DFT results

orthorhombic Sr2Co3O3S2 (space group Pbam) by r²SCAN (remark: not the ground state) → magnetic moment 0.79 μB per atom
trigonal Ta2Mo2S7Te (space group P3m1), uniaxial strain ε = -1% along [1-100] by HSE06+D3(BJ) → electronic density of states near the Fermi level (within about 0.4 eV) 0.272 states/eV per atom
Na3CrH6 (space group C2/m) by HSE06 → computed energy gap 4.50 eV
Pt6GeSi2 (space group Fmmm), -0.8% biaxial strain in the (001) plane by PET-OMAD-S (machine-learned potential) → V/N 15.5 Å³ per atom
trigonal Co3Pd2Fe3 (space group P3m1) by PBEsol+DMFT → largest paramagnetic-state d-shell local moment at long times 2.194 μB, largest instantaneous d-shell magnetic moment 2.588 μB
trigonal In3AlNAs3 (space group P3m1), biaxial ε_∥ = +1.2%, (0001) plane by r2SCAN+SOC → V/N 24.0 Å³ per atom
trigonal RbTlZn2Sb2 (space group P-3m1) by r²SCAN → elastic tensor component C33 33.57 GPa, elastic tensor component C44 14.31 GPa, Poisson's ratio from the Hill-averaged bulk and shear moduli 0.239, polycrystalline P-wave velocity 3.116 km s⁻¹, transverse wave speed c_T in a polycrystalline solid 1.825 km s⁻¹, θ_D from elastic constants 191.1 K
CH8N4O4S (space group P-1) by HSE06+D3(BJ) → computed energy gap 7.02 eV
CuSbAs2 (space group I-42d), +3% biaxial strain in the (001) plane by r²SCAN → lattice strain perpendicular to the (001) planes -3.214 %
BaBiS3 (space group Pm-3m) by PBEsol → V/N 27.7 Å³ per atom
hexagonal YSi2, uniaxial strain ε = -2% along [0001] by r²SCAN → a 4.097 Å, cell length c 3.902 Å, ρ 4.247 g/cm³, average nearest-neighbor distance 2.599 Å, minimum first-shell coordination distance d_min of Y 3.066 Å, maximum first-shell Y–neighbour separation r_max 3.066 Å; vs observed: unstrained YSi2 (P6/mmm): a = 3.83, c = 4.14 Å (diffraction); unstrained YSi2 (hexagonal, P6/mmm): density 4.265 g/cm³ (X-ray)
tetragonal CdBe2HgTe4 (space group I-42m) by LDA (remark: doubtful: the result may owe much to the strain of another method's geometry) → computed smallest direct gap 1.012 eV